Formula; Symmetry; System; measured; Theory; Result
Cd4 S2 Se1 Te1; I-42m; -; -; GGA-PBEsol; "lattice parameter a 6.068 Å; cell length c 12.09 Å"
As1 B4 N2 P1; P3m1; -; -; GGA-PBE; "lattice parameter a 2.954 Å; cell length c 9.912 Å; ρ 3.927 g/cm^3; mean nearest-neighbour (NN) spacing 1.716 Å; shortest interatomic contact 1.578 Å"
Hf1 S4 Sn1; Imma; -; -; r2SCAN meta-GGA; "lattice parameter a 7.295 Å; lattice parameter b 7.346 Å; cell length c 10.51 Å"
F6 Li2 Pt1; P4_2/mnm; -; "a = 4.643, c = 9.123 Å (150 K, diffraction); F6 Li2 Pt1 (Na2SnF6 type, P21/c): density 5.41 g/cm³ (X-ray)"; GGA-PBEsol; "lattice parameter a 4.636 Å; cell length c 9.166 Å; ρ 5.444 g/cm^3; mean nearest-neighbour (NN) spacing 1.962 Å; shortest interatomic contact 1.949 Å"
Al2 As1 Ca1 Ga1; P3m1; -; -; GGA-PBE; "lattice parameter a 4.229 Å; cell length c 7.240 Å; ρ 3.534 g/cm^3; mean nearest-neighbour (NN) spacing 2.655 Å; shortest interatomic contact 2.537 Å"
TaNbAs2; Imm2; Ti substituting for Ta, under +0.5% of biaxial strain in the (001) plane ({001} on the underlying tetragonal axes), 11.1% Ti; -; GGA-PBEsol; "lattice parameter a 3.442 Å; lattice parameter b 3.460 Å; cell length c 11.55 Å; mean dopant-site bond length (CN = 6) 2.588 Å; change in average atomic volume 0.015 %"
4H-SiC; -; -; a = 3.081, c = 10.085 Å (4H), density 3.21 g/cm³ (4-layer polytype, ceramic, sintered, mixed 4H/6H, powder with 0.6 wt% O); GGA-PBE; "lattice parameter a 3.099 Å; cell length c 10.14 Å; ρ 3.157 g/cm^3; mean nearest-neighbour (NN) spacing 1.897 Å; shortest distance between non-H atoms 1.896 Å"
Ca2 Co2 O5; Pbam; Pb_Co, 1 of 8 replaced; -; GGA-PBEsol; "lattice parameter a 5.379 Å; lattice parameter b 10.28 Å; cell length c 3.668 Å; mean dopant-site bond length (CN = 5) 2.185 Å; change in average atomic volume 4.573 %"
In4Ga2PSb5; P3m1; -; -; GGA-PBEsol; "lattice parameter a 4.423 Å; cell length c 21.93 Å; ρ 5.535 g/cm^3; mean nearest-neighbour (NN) spacing 2.663 Å; mean bond length at the P site for 4-fold coordination 2.588 Å"
L12 ZrIr3; -; -; a = 3.943 Å (diffraction); GGA-PBE; "lattice parameter a 3.978 Å; ρ 17.62 g/cm^3; mean nearest-neighbour (NN) spacing 2.813 Å; shortest interatomic contact 2.813 Å"
ZnTe; F-43m; Mg substituting for Zn, 1 in 16; -; GGA-PBE; "lattice parameter a 6.201 Å; mean dopant-site bond length (CN = 4) 2.785 Å; change in average atomic volume 1.035 %"
half-Heusler HfNiSn; -; In_Sn, 1 of 8 replaced; -; GGA-PBE; "lattice parameter a 6.122 Å; mean dopant-site bond length (CN = 4) 2.672 Å; change in average atomic volume 0.341 %"
ordered Sn0.5Ge0.5; P6_3mc; -; -; GGA-PBEsol; "lattice parameter a 4.306 Å; cell length c 7.084 Å"
Al1 Ga1 Li2 O4; C222_1; Sn_Ga, 1 of 4 replaced; -; GGA-PBE; "lattice parameter a 7.516 Å; lattice parameter b 7.661 Å; cell length c 6.416 Å; mean dopant-site bond length (CN = 4) 2.089 Å; change in average atomic volume 3.402 %"
Ga1 N1; -; O_N, 6.25% O doping, +2% biaxial strain in the (0001) plane; -; GGA-PBEsol; "lattice parameter a 3.245 Å; cell length c 5.174 Å; mean dopant-site bond length (CN = 4) 2.044 Å; change in average atomic volume 0.732 %"
Al2 Pt1 Ta1; Pmc2_1; -; -; GGA-PBEsol; "lattice parameter a 4.526 Å; lattice parameter b 5.672 Å; cell length c 4.862 Å; ρ 11.44 g/cm^3; mean nearest-neighbour (NN) spacing 2.710 Å; shortest interatomic contact 2.685 Å"
Ta3Nb2; C2/m; Pb substituting for Ta (site 2 of 2), 1 in 15; -; DFT-LDA; "lattice parameter a 10.29 Å; lattice parameter b 3.258 Å; cell length c 7.274 Å; mean dopant-site bond length (CN = 8) 2.926 Å; change in average atomic volume 1.169 %"
Al1 Cu1 Ti2; P4/mmm; Pb_Al, 12.5% Pb substitution; -; GGA-PBEsol; "lattice parameter a 2.792 Å; cell length c 15.40 Å; mean dopant-site bond length (CN = 12) 2.876 Å; change in average atomic volume 1.742 %"
Al1 Hf3 N1; Cmcm; -; Al1 Hf3 N1 (phase not stated): density 11.2 g/cm³ (ceramic); GGA-PBEsol; "lattice parameter a 3.284 Å; lattice parameter b 11.29 Å; cell length c 8.819 Å; ρ 11.71 g/cm^3; mean nearest-neighbour (NN) spacing 2.350 Å; mean bond length at the N site for 6-fold coordination 2.231 Å"
ordered Zr0.2Ti0.8N; I4/m; -; -; GGA-PBEsol; "lattice parameter a 6.772 Å; cell length c 4.304 Å; ρ 5.935 g/cm^3; mean nearest-neighbour (NN) spacing 2.084 Å; shortest interatomic contact 2.067 Å"
w-BN; -; -; a = 2.55 Å (wurtzite, 300 K), density 3.487 g/cm³ (wurtzite); GGA-PBE; "lattice parameter a 2.555 Å; cell length c 4.225 Å; ρ 3.452 g/cm^3; mean nearest-neighbour (NN) spacing 1.567 Å; shortest interatomic contact 1.567 Å"
fluorite-type CoSi2; Fm-3m; -; a = 5.356 Å (CaF2 structure, 298 K); GGA-PBEsol; lattice parameter a 5.311 Å
Al5 Cu2 Ni2 Pt1; P3m1; -; -; DFT-LDA; "lattice parameter a 3.973 Å; cell length c 10.05 Å"
Ag1 La1 O2; P6_3/mmc; -; -; GGA-PBE; "lattice parameter a 3.841 Å; cell length c 12.36 Å"
Hf1 Se1 Te1; P3m1; Br_Se, 1 of 9 replaced; -; PBE+D3(BJ); "lattice parameter a 3.797 Å; cell length c 6.393 Å; mean dopant-site bond length (CN = 3) 2.796 Å; change in average atomic volume 0.594 %"
GaAlAs2; F-43m; Sn substituting for Al, 12.5% Sn; -; GGA-PBEsol; "lattice parameter a 11.42 Å; mean dopant-site bond length (CN = 4) 2.628 Å; change in average atomic volume 1.927 %"
Ag2 Ge1 Pb1 S4; Aem2; -; -; GGA-PBEsol; "lattice parameter a 7.138 Å; lattice parameter b 7.551 Å; cell length c 14.07 Å; ρ 5.464 g/cm^3; mean nearest-neighbour (NN) spacing 2.353 Å; mean bond length at the Ge site for 4-fold coordination 2.256 Å"
Mo3SeS5; -; sheet; -; GGA-PBEsol; "lattice parameter a 5.473 Å; height difference Δz between the highest and lowest atoms 3.277 Å"
Ge1 Ni2 Pt2 Si3; P4mm; at a (001) biaxial strain of -2%; -; GGA-PBE; "lattice parameter a 3.291 Å; cell length c 10.01 Å"
C2 Nb1 Si1; P-4m2; -; -; GGA-PBEsol; "lattice parameter a 3.195 Å; cell length c 4.792 Å"
Ga2Al2AsSb3; R3m; Si substituting for Al (site 1 of 2), 1 in 8; -; GGA-PBEsol; "lattice parameter a 4.273 Å; cell length c 41.79 Å; mean dopant-site bond length (CN = 4) 2.631 Å; change in average atomic volume 0.054 %"
alpha-NiS; P63/mmc; -; a = 3.42, c = 5.3 Å (β, B8), density 5.5 g/cm³ (NiAs type); GGA-PBEsol; "lattice parameter a 3.404 Å; cell length c 5.078 Å; ρ 5.913 g/cm^3; mean nearest-neighbour (NN) spacing 2.340 Å; shortest interatomic contact 2.340 Å"